formula & symmetry & system & functional & average volume per atom [Å³ per atom] & expt. \\
\hline
scheelite-type BaMoO4 & I41/a & at 12 GPa & LDA & 14 & BaMoO4 (I41/a) at ambient pressure: volume 16.67 Å³/atom (298 K, diffraction) \\
InB3N4 & P-43m & +1.5% biaxial strain in the (001) plane & PBEsol & 8 & - \\
RhNiAl2 & P4/mmm & - & PBEsol & 12 & - \\
fluorite-type CoSi2 & Fm-3m & -0.75% uniaxial strain along [001] & GFN1-xTB (tight binding) & 14 & unstrained CoSi2 (Fm-3m): volume 12.87 Å³/atom (diffraction) \\
ordered AlAs0.25P0.75 & P-43m & - & PBEsol & 21 & - \\
ZrVC2 & P4/mmm & - & LDA & 11 & - \\
H-phase Ti2AlN & - & - & PBE & 13 & - \\
NaNCO & R3m & at a pressure of 7.5 GPa & PET-MAD-S 1.6 (machine-learned potential) & 12 & NaNCO (R3m) at ambient pressure: volume 13.93 Å³/atom (diffraction) \\
Nb3In & Pm-3n & - & SCAN & 19 & volume 18.64 Å³/atom (diffraction) \\
MgCN2 & R-3m & (0001) biaxial strain, ε = +1.2% & PBE & 12 & - \\
MgZn2O3 & I4/mmm & -1.5% uniaxial strain along [001] & LDA & 9 & - \\
Ba2Si & Pnma & - & PBEsol & 36 & - \\